Formula & Space group & measured & Functional & Result \\
\hline
B2SeS2 & I41md & - & DFT-r2SCAN & bulk modulus K 77 GPa \\
LaPtAlN & P4/nmm & - & DFT-r2SCAN & wavelength of the dip in reflectivity 570 nm; reflectance at the dip 23 % \\
Y3Pt7Ga4 & C2/m & - & DFT-r2SCAN & calculated band gap with SOC 0.00 eV \\
BaSrLaBiO6 & Pc & - & DFT-r2SCAN & shear elastic modulus 44.2 GPa; tensile modulus 117 GPa; lateral contraction ratio ν 0.32; mass per unit volume 6.77 g/cm³; hydrostatic bulk modulus 107 GPa; universal elastic anisotropy index 0.41 \\
CrNbSe4 & P-6m2 & - & r2SCAN+rVV10 & size of the Nb NMR quadrupolar coupling C_Q 59.3 MHz; highest-frequency Nb NQR line 9.88 MHz \\
TiCoSn & Pnma & - & DFT-r2SCAN & bare plasma frequency ω_pl 2.06 eV; rms electron group velocity at E_F 2.40 ×10⁵ m/s; bulk resistivity × electron mean free path 30.4 ×10⁻¹⁶ Ω m²; plasma frequency along the direction where it is lowest 1.96 eV; maximum plasma energy ħω_p 2.13 eV; ρλ along the most favorable axis 28.2 ×10⁻¹⁶ Ω m² \\
Ag2Au8In & C2/m & - & DFT-r2SCAN & second-order elastic constant C44 21.5 GPa; second-order elastic constant C55 25.5 GPa; second-order elastic constant C66 16.1 GPa; second-order elastic constant C15 11.9 GPa; second-order elastic constant C25 -8.9 GPa; second-order elastic constant C35 7.3 GPa \\
NaSbP2S6 & P21 & - & DFT-r2SCAN & V_zz(Na) -0.46 ×10²¹ V/m²; EFG asymmetry parameter η at the Na site 0.20; size of the Na NMR quadrupolar coupling C_Q 1.15 MHz; highest-frequency Na NQR line 0.581 MHz; V_zz(Sb) -18.2 ×10²¹ V/m²; EFG asymmetry parameter η at the Sb site 0.10 \\
MnPdRhO6 & P-31c & - & DFT-r2SCAN & closest Mn–O contact distance 1.93 Å; closest Rh–O contact distance 1.97 Å; closest Pd–O contact distance 1.99 Å \\
Zr2CuAu3Al2 & P3m1 & - & DFT-r2SCAN & average imaginary part of the interband relative permittivity (800–2500 nm) 22 \\
LaPdPtGe2 & P4/nmm & - & DFT-r2SCAN & colour parameter L* 73; a* coordinate in CIELAB color space 5; CIELAB yellow-blue coordinate b* 4; chroma (C*_ab) 7 \\
Rb4NaNp3O12 & I4/mmm & - & r2SCAN+U & formation enthalpy -2.65 eV atom⁻¹ \\
U4Re7Si6 & Im-3m & - & DFT-r2SCAN & shear elastic modulus 120 GPa; tensile modulus 303 GPa; lateral contraction ratio ν 0.26; mass per unit volume 14.5 g/cm³; hydrostatic bulk modulus 213 GPa; universal elastic anisotropy index 0.00 \\
C10H11BrClNO3 & P21 & - & r2SCAN+rVV10 & mean atoms-in-molecules (AIM) charge on C 0.33 e; mean atoms-in-molecules (AIM) charge on H 0.16 e; mean atoms-in-molecules (AIM) charge on O -1.17 e; mean atoms-in-molecules (AIM) charge on N -1.31 e; mean atoms-in-molecules (AIM) charge on Br -0.06 e; mean atoms-in-molecules (AIM) charge on Cl -0.23 e \\
Ba2RuCuN & P4/mmm & - & r2SCAN+rVV10 & imaginary part of the dielectric constant due to interband transitions at 3 eV 7.0; imaginary part of the dielectric constant due to interband transitions at 5 eV 3.3 \\
Ti3CAs & Cmcm & - & DFT-r2SCAN & average imaginary part of the interband relative permittivity (800–2500 nm) 34 \\
Ba2RuO3 & Immm & - & r2SCAN shifted to the HSE06 gap & refractive index n (λ → ∞) 2.77; high-frequency relative permittivity 7.68; index of refraction n for 589 nm light 2.69; Δn(λ → ∞) 0.757; birefringence (λ = 589 nm) 0.383; direct-transition absorption onset at α = 1 × 10⁴ cm⁻¹ 1.28 eV \\
Cs3Pb2PaO6 & P-3m1 & - & r2SCAN shifted to the HSE06 gap & direct-transition absorption onset at α = 1 × 10⁴ cm⁻¹ 3.74 eV; calculated absorption onset relative to the band gap 0.05 eV; direct-transition absorption onset at α = 10 × 10⁴ cm⁻¹ 3.97 eV; α at 589 nm (direct transitions only) 0.00 per μm; maximum theoretical PV efficiency for a 0.5-micrometer-thick absorber (direct absorption only) 0.4 % \\
EuCuP & P63/mmc & - & DFT-r2SCAN & Eu 5d electron count per atom (filled states) 1.7; Eu 4f electron count per atom (filled states) 6.8; centroid of the occupied Eu 4f PDOS (E_F = 0) -0.33 eV; Cu 3d electron count per atom (filled states) 9.7; centroid of the occupied Cu 3d PDOS (E_F = 0) -3.54 eV; P 3p electron count per atom (filled states) 4.0 \\
Ta2NbPd8 & C2/m & - & DFT-r2SCAN & formation enthalpy -0.40 eV atom⁻¹ \\
K2Pu2Cl7 & Cmmm & - & r2SCAN+rVV10 & electronic density of states N(E_F) with SO coupling 0.79 per eV per atom \\
Co4Ni2Ir3 & C2/m & - & DFT-r2SCAN & magnetic moment on the nickel atom 0.75 Bohr magnetons \\
Y4CTe2 & C2/m & - & r2SCAN+rVV10 & d ln M/d ln V 0.70; hydrostatic bulk modulus 66.7 GPa \\
Na2Ni3Cl8 & R-3m & - & r2SCAN+U shifted to the HSE06 gap & refractive index n (λ → ∞) 1.77; high-frequency relative permittivity 3.15; index of refraction n for 589 nm light 1.81; Δn(λ → ∞) 0.030; birefringence (λ = 589 nm) 0.034; V_d 34 \\
Sr3CaCuCo3O12 & Pm & - & DFT-HSE06 & largest sphere-integrated Co moment magnitude 2.57 Bohr magnetons; largest sphere-integrated Cu moment magnitude 0.57 Bohr magnetons; largest sphere-integrated O moment magnitude 0.17 Bohr magnetons \\
SmRu2 & Fd-3m & volume 18.03 Å³/atom (diffraction) & DFT-r2SCAN & cell volume per atom 18.1 Å³ per atom \\
Sr4MgFe2O6S2 & P-4m2 & - & DFT-r2SCAN & net magnetization 0.00 Bohr magnetons per atom \\
TlCdCoCl5 & C2/c & - & r2SCAN+U+rVV10 shifted to the HSE06 gap & refractive index n (λ → ∞) 1.86; high-frequency relative permittivity 3.45; index of refraction n for 589 nm light 1.90; Δn(λ → ∞) 0.025; birefringence (λ = 589 nm) 0.027; V_d 29 \\
Y3Ir3Al & Cmcm & - & DFT-r2SCAN & bare plasma frequency ω_pl 2.90 eV; rms electron group velocity at E_F 3.53 ×10⁵ m/s; bulk resistivity × electron mean free path 22.3 ×10⁻¹⁶ Ω m²; plasma frequency along the direction where it is lowest 2.10 eV; maximum plasma energy ħω_p 3.86 eV; ρλ along the most favorable axis 13.7 ×10⁻¹⁶ Ω m² \\
Pd3PtCu3 & R-3 & - & DFT-r2SCAN & formation enthalpy -0.10 eV atom⁻¹ \\
ZnFe2V3O11 & P-1 & - & DFT-HSE06 & calculated band gap 1.12 eV \\
CaFeO(AsO4) & P212121 & - & r2SCAN+U & V_zz(Ca) -4.16 ×10²¹ V/m²; EFG asymmetry parameter η at the Ca site 0.65; size of the Ca NMR quadrupolar coupling C_Q 4.10 MHz; highest-frequency Ca NQR line 0.840 MHz; V_zz(Fe) -17.8 ×10²¹ V/m²; EFG asymmetry parameter η at the Fe site 0.04 \\